Calculated properties

MS1 gives Mo8Al3B (P422) a volume per atom of 14 A^3/atom.

PBEsol+U predicts that SrCoO₆I (P312, trigonal) has a volume per atom of 13 A^3/atom.

MACE-MPA-0 (machine-learned potential) gives the ruthenium nickel germanide RuNiGe₂ (P4/mmm, tetragonal) a volume per atom of 13 A^3/atom.

AM05 gives the Ag-Sn-In compound Ag₄SnIn (P4/mmm, tetragonal) a volume per atom of 19 A^3/atom.

HSEsol predicts that BaSr3Ni4Si4 (I4mm) has a volume per atom of 24 A^3/atom.

PET-MAD-S 1.6 (machine-learned potential) gives Cd₂Sn₂AsBiSb₂ (C2, monoclinic) a volume per atom of 34 A^3/atom.

r2SCAN meta-GGA predicts that the tin sulfide Sn₄S₅ (I4/m, tetragonal) (-1.2% (110) biaxial strain) has a volume per atom of 24 A^3/atom.

DFT (PBEsol) gives Pt3Au6ZnHg2 (Cmm2) (-2% biaxial strain in the (100) plane) a volume per atom of 17 A^3/atom.

DFT (PBEsol) gives tetragonal lead titanate a volume per atom of 13 A^3/atom. Experiment gives it a volume of 12.68 Å³/atom (298 K, diffraction).

SevenNet-0 (machine-learned potential) gives the scandium gold oxide ScAuO₂ (R3̄m, rhombohedral) a volume per atom of 14 A^3/atom.

r2SCAN meta-GGA gives the Hf-Pd-Pt compound Hf₂Pd₃Pt₃ (Fmmm, orthorhombic) a volume per atom of 16 A^3/atom.

HSE06 hybrid DFT gives Zn₆S₅Se (Pmm2, orthorhombic) a volume per atom of 20 A^3/atom.

Tersoff (force field) predicts that ordered Ge₀.₁₂₅Si₀.₈₇₅ (P3m1, trigonal) (-1.5% (101̄0) biaxial strain) has a volume per atom of 20 A^3/atom.

HSE06 hybrid DFT predicts that the Nb-V compound Nb₅V (C2/m, monoclinic) has a volume per atom of 17 A^3/atom.

r2SCANh predicts that Sr2SiF8 (C2/m) has a volume per atom of 14 A^3/atom.

HSE06 hybrid DFT predicts that L12 Fe₃Ga has a volume per atom of 13 A^3/atom. In the lab, it shows a volume of 12.45 Å³/atom (diffraction).